Computed values

| compound | space group | system | method | remark | result | lab value |
|---|---|---|---|---|---|---|
| GaPtSr | P-6m2 | - | HSE06 | doubtful: it includes the strain energy of another functional's geometry | formation energy -0.85 eV/atom | - |
| Hg₂MgTe₃ | Imm2 | at 6 GPa | HSE06 | - | lowest optical phonon at the zone centre (negative if imaginary) 14.36 cm⁻¹ | - |
| Al₂O₃ | Cmc2₁ | under biaxial strain of +3% in the (001) plane | rigid-ion Morse (force field) | - | energy relative to the unstrained cell 10.71 meV/atom; mean in-plane stress, positive in tension 4.990 GPa | - |
| NbRb₂CsSe₃Te | Cm | +1% strain applied along the [010] axis | MS0 | - | energy relative to the unstrained cell 0.132 meV/atom; uniaxial stress, positive in tension 0.140 GPa | - |
| La2Rh | R-3m | - | HSE06 | - | formation energy -0.69 eV/atom | - |
| TaAlBa₂O₆ | Fm-3m | - | HSE06+BSE | - | binding energy of the lowest direct exciton 0.763 eV; refractive index at 589 nm with excitons 2.206 | - |
| Mo₂Ge | P-31m | - | PET-OMAD-S (machine-learned potential) | - | volume 18.2 Å³/atom | - |
| GaPdO₂ | R-3m | - | r²SCAN | - | density of states within about 0.2 eV of the Fermi level 0.113 states/eV per atom; Drude plasma energy (mean over directions) 3.898 eV; Drude plasma energy (in the basal plane) 4.714 eV; Drude plasma energy (along c) 1.067 eV; resistivity times mean free path, ρλ (mean over directions) 24.55 10⁻¹⁶ Ω m²; resistivity times mean free path, ρλ (in the basal plane) 16.79 10⁻¹⁶ Ω m² | - |
| SrBaSi | F-43m | - | PBEsol | - | bulk modulus 25 GPa | - |
| ScMgNO | P4/mmm | at 2.5 GPa | r²SCAN | - | lattice constant a 3.102 Å; lattice constant c 4.352 Å; density 3.937 g/cm³; mean distance to the nearest neighbour 2.176 Å; shortest distance from Mg to its first shell of neighbours 2.176 Å; longest distance from Mg to its first shell of neighbours 2.193 Å | - |
| CaF2 | Fm-3m | - | LDA | - | volume 12.6 Å³/atom | volume = 13.59 Å³/atom (diffraction) |
| AuLaOS | Cmme | - | PBEsol | - | lowest optical phonon at the zone centre (negative if imaginary) 38.61 cm⁻¹ | - |